DFT results

[DFT (r2SCAN)] B2 SnTe, pressurized to 4 GPa: mean atomic volume = 27.0 Å³/atom [experimental value: SnTe (Fm-3m) at ambient pressure: volume 31.45 Å³/atom (diffraction)]
[DFT-PBEsol] CsRbLiSb [P21/m]: bulk modulus B_0 = 13 GPa
[r²SCAN+rVV10] Ir2Se3 [R-3m]: E_f = -0.17 eV/atom
[DFT (r2SCAN)] NiCa2N2 [C2/m], -0.5% strain applied along the [010] axis: lattice constant a = 10.73 Å, b-axis lattice constant = 4.891 Å, lattice parameter c = 6.816 Å, ρ = 3.691 g/cm3, mean nearest-neighbour (NN) spacing = 2.043 Å, minimum first-shell distance around Ni = 1.819 Å
[DFT-PBEsol] Fe3Re13 [Amm2]: mean atomic volume = 13.9 Å³/atom
[HSE06@PBE] AlGa2P3 [Cm], pressurized to 1 GPa: calculated band gap = 2.20 eV
[DFT-PBEsol] Y3RuGa3Ge2 [P-62m]: elastic tensor component C33 = 187.5 GPa, elastic tensor component C44 = 85.68 GPa, Voigt-Reuss-Hill Poisson ratio ν_VRH = 0.236, longitudinal wave velocity of the polycrystalline aggregate = 5.065 km/s, polycrystalline shear wave velocity = 2.978 km/s, Debye temperature from elastic constants = 367.3 K
[DFT (LDA)] Sr3Zn [P4/mmm], +3% biaxial strain in the (001) plane: calculated band gap = 0.00 eV